Simulation summary

PET-OMat-S (machine-learned potential) run on RuCuAl intermetallic in I4mm finished: shear modulus (Hill average) = 51.55 GPa, Young's modulus (Hill average) = 139.9 GPa, elastic constant C11 = 181.1 GPa, elastic constant C12 = 152.9 GPa, elastic constant C13 = 149.6 GPa, elastic constant C33 = 199.1 GPa
PBEsol run on cubic Na3Sb finished: shear modulus (Hill average) = 11.90 GPa, Young's modulus (Hill average) = 30.44 GPa, elastic constant C11 = 27.15 GPa, elastic constant C12 = 20.84 GPa, elastic constant C44 = 26.41 GPa
PBEsol run on rock-salt CsF in Fm-3m finished: shear modulus (Hill average) = 10.94 GPa, Young's modulus (Hill average) = 28.80 GPa, elastic constant C11 = 50.41 GPa, elastic constant C12 = 13.89 GPa, elastic constant C44 = 7.67 GPa; vs experiment: shear modulus = 9.61 GPa (NaCl structure, polycrystal, 298 K, Voigt-Reuss-Hill average of single-crystal constants, from single-crystal elastic constants), Young's modulus = 25.41 GPa (NaCl structure, polycrystal, 298 K, Voigt-Reuss-Hill average of single-crystal constants, from single-crystal elastic constants), C11 = 50.8 GPa (300 K), C12 = 13.8 GPa (NaCl structure), C44 = 7.58 GPa (rocksalt)
MACE-MPA-0 (machine-learned potential) run on TiNbRu2 in P4/mmm finished: shear modulus (Hill average) = 72.50 GPa, Young's modulus (Hill average) = 196.1 GPa, elastic constant C11 = 363.6 GPa, elastic constant C12 = 119.2 GPa, elastic constant C13 = 175.3 GPa, elastic constant C33 = 326.3 GPa
PBEsol run on SiC7 in P-43m finished: shear modulus (Hill average) = 342.3 GPa, Young's modulus (Hill average) = 773.8 GPa, highest zone-centre vibration of the computed cell = 1220 cm⁻¹, energy of mixing from Si and C in the Fd-3m structure = 421.2 meV/atom, Poisson's ratio (Hill average) = 0.130, Vickers hardness (empirical estimate) = 51.69 GPa
PET-OMAD-S (machine-learned potential) run on sodium silver chloride (NaAg3Cl4) in Pm-3m finished: shear modulus (Hill average) = 10.81 GPa, Young's modulus (Hill average) = 30.18 GPa, highest zone-centre vibration of the computed cell = 212.7 cm⁻¹, energy of mixing from AgCl and NaCl in the Fm-3m structure = -1.227 meV/atom, Poisson's ratio (Hill average) = 0.396, longitudinal speed of sound in a polycrystal = 3.556 km/s
PET-OMAD-S (machine-learned potential) run on CsCl-type ScCu finished: shear modulus (Hill average) = 40.73 GPa, Young's modulus (Hill average) = 106.2 GPa, elastic constant C11 = 126.0 GPa, elastic constant C12 = 72.51 GPa, elastic constant C44 = 53.98 GPa, highest zone-centre vibration of the computed cell = 241.1 cm⁻¹
PET-OMAD-S (machine-learned potential) run on gallium aluminum phosphide (GaAlP2) in P3m1 finished: shear modulus (Hill average) = 42.53 GPa, Young's modulus (Hill average) = 108.3 GPa, elastic constant C11 = 141.0 GPa, elastic constant C12 = 56.09 GPa, elastic constant C13 = 39.25 GPa, elastic constant C33 = 164.9 GPa
PET-OMAD-S (machine-learned potential) run on titanium indium nitride (Ti3InN4) in Pm-3m finished: shear modulus (Hill average) = 136.9 GPa, Young's modulus (Hill average) = 347.2 GPa, highest zone-centre vibration of the computed cell = 643.0 cm⁻¹, energy of mixing from TiN and InN in the Fm-3m structure = 235.2 meV/atom, Poisson's ratio (Hill average) = 0.268, longitudinal speed of sound in a polycrystal = 8.216 km/s
PET-OMAD-S (machine-learned potential) run on sodium yttrium sulfide (NaYS2) in R-3m, at 2 gigapascals finished: shear modulus (Hill average) = 32.00 GPa, Young's modulus (Hill average) = 80.73 GPa, elastic constant C11 = 115.2 GPa, elastic constant C12 = 34.28 GPa, elastic constant C13 = 34.96 GPa, elastic constant C33 = 77.09 GPa
PBEsol run on wurtzite InN in P6_3mc, (0001) plane strained biaxially by -1.6% finished: shear modulus (Hill average) = 52.91 GPa, Young's modulus (Hill average) = 141.8 GPa, elastic constant C11 = 224.2 GPa, elastic constant C12 = 119.6 GPa, elastic constant C13 = 97.57 GPa, elastic constant C33 = 252.2 GPa; vs experiment: InN (P63mc): C11 = 225 GPa (film, grazing-incidence inelastic x-ray scattering), C13 = 108 GPa (film, grazing-incidence inelastic x-ray scattering), C33 = 265 GPa (film, grazing-incidence inelastic x-ray scattering); unstrained InN (wurtzite, P63mc): C12 = 104 GPa (300 K)
PET-OMAD-S (machine-learned potential) run on zirconium platinum silicide (ZrPtSi) in F-43m finished: shear modulus (Hill average) = 58.74 GPa, Young's modulus (Hill average) = 156.4 GPa, elastic constant C11 = 218.5 GPa, elastic constant C12 = 122.3 GPa, elastic constant C44 = 67.18 GPa, Poisson's ratio (Hill average) = 0.331
PET-MAD-S 1.6 (machine-learned potential) run on ScAlP2 in P3m1 finished: shear modulus (Hill average) = 17.06 GPa, Young's modulus (Hill average) = 47.44 GPa, elastic constant C11 = 103.3 GPa, elastic constant C12 = 52.27 GPa, elastic constant C13 = 55.26 GPa, elastic constant C33 = 119.0 GPa
PBEsol run on zinc blende CdTe finished: shear modulus (Hill average) = 14.04 GPa, Young's modulus (Hill average) = 37.85 GPa, elastic constant C11 = 52.73 GPa, elastic constant C12 = 35.74 GPa, elastic constant C44 = 19.66 GPa; vs experiment: shear modulus = 13.9 GPa (polycrystal), Young's modulus = 38.4 GPa, C11 = 53.5 GPa (300 K), C12 = 36.5 GPa (single crystal, 293 K, ultrasonic), C44 = 19.9 GPa (cubic, single crystal)
PET-OMAD-S (machine-learned potential) run on rock salt CsI finished: shear modulus (Hill average) = 3.77 GPa, Young's modulus (Hill average) = 9.94 GPa, elastic constant C11 = 22.33 GPa, elastic constant C12 = 2.64 GPa, elastic constant C44 = 1.72 GPa, Poisson's ratio (Hill average) = 0.320; vs experiment: CsI (Pm-3m): Young's modulus = 18 GPa, Poisson's ratio = 0.255 (298 K, adiabatic, Hill average of single-crystal elastic constants, ultrasonic); CsI (cubic, Pm-3m): shear modulus = 7.1 GPa (polycrystal, 293 K)
GFN1-xTB (tight binding) run on Ge5C3 in P-43m finished: shear modulus (Hill average) = 68.89 GPa, Young's modulus (Hill average) = 173.6 GPa, highest zone-centre vibration of the computed cell = 513.4 cm⁻¹, energy of mixing from Ge and C in the Fd-3m structure = 1014 meV/atom, Poisson's ratio (Hill average) = 0.260, Vickers hardness (empirical estimate) = 10.40 GPa
GFN1-xTB (tight binding) run on B3N2P in I-4m2 finished: shear modulus (Hill average) = 231.3 GPa, Young's modulus (Hill average) = 542.8 GPa, elastic constant C11 = 621.4 GPa, elastic constant C12 = 54.90 GPa, elastic constant C13 = 151.3 GPa
PET-MAD-S 1.6 (machine-learned potential) run on scandium yttrium aluminum nitride (ScYAlN3) in P3m1 finished: shear modulus (Hill average) = 121.9 GPa, Young's modulus (Hill average) = 300.8 GPa, elastic constant C11 = 356.7 GPa, elastic constant C12 = 124.2 GPa, elastic constant C13 = 78.63 GPa, elastic constant C33 = 422.7 GPa
PBEsol run on LiBC in P6_3/mmc, uniaxially strained by +1% along [1-100] finished: shear modulus (Hill average) = 134.5 GPa, Young's modulus (Hill average) = 311.2 GPa, energy relative to the unstrained cell = 1.411 meV/atom, uniaxial stress, positive in tension = 6.253 GPa, Poisson's ratio (Hill average) = 0.157
PET-OMAD-S (machine-learned potential) run on B1 LaP finished: shear modulus (Hill average) = 20.15 GPa, Young's modulus (Hill average) = 54.98 GPa, elastic constant C11 = 151.6 GPa, elastic constant C12 = 25.65 GPa, elastic constant C44 = 7.02 GPa, Poisson's ratio (Hill average) = 0.364
PET-OMAD-S (machine-learned potential) run on hafnium titanium nitride (HfTiN2) in P-6m2 finished: shear modulus (Hill average) = 149.1 GPa, Young's modulus (Hill average) = 371.2 GPa, elastic constant C11 = 466.8 GPa, elastic constant C12 = 153.8 GPa, elastic constant C13 = 106.2 GPa, elastic constant C33 = 520.2 GPa
PET-OMAD-S (machine-learned potential) run on hcp Y in P63/mmc finished: shear modulus (Hill average) = 21.50 GPa, Young's modulus (Hill average) = 53.83 GPa, elastic constant C11 = 64.48 GPa, elastic constant C12 = 19.66 GPa, elastic constant C13 = 23.05 GPa, elastic constant C33 = 64.74 GPa; vs experiment: shear modulus = 25.6 GPa (298 K), Young's modulus = 63.3 GPa (low reliability), C11 = 77.9 GPa (hcp, single crystal, 300 K), C12 = 29.2 GPa (hexagonal, single crystal, 298 K), C13 = 21 GPa, C33 = 76.9 GPa (hexagonal, single crystal, 298 K, adiabatic)
PBEsol run on InBPSb in R3m, +1.5% biaxial strain in the (0001) plane finished: shear modulus (Hill average) = 44.84 GPa, Young's modulus (Hill average) = 110.7 GPa, elastic constant C11 = 129.2 GPa, elastic constant C12 = 33.82 GPa, elastic constant C13 = 32.58 GPa
PET-OMAD-S (machine-learned potential) run on Ag in Fm-3m finished: shear modulus (Hill average) = 40.62 GPa, Young's modulus (Hill average) = 108.8 GPa, elastic constant C11 = 148.2 GPa, elastic constant C12 = 94.60 GPa, elastic constant C44 = 53.71 GPa, highest zone-centre vibration of the computed cell = 174.1 cm⁻¹; vs experiment: shear modulus = 27 GPa, Young's modulus = 81 GPa (fcc, 293 K), C11 = 124 GPa (A1, single crystal, 298 K, adiabatic), C12 = 92 GPa (fcc), C44 = 46 GPa (single crystal, 300 K)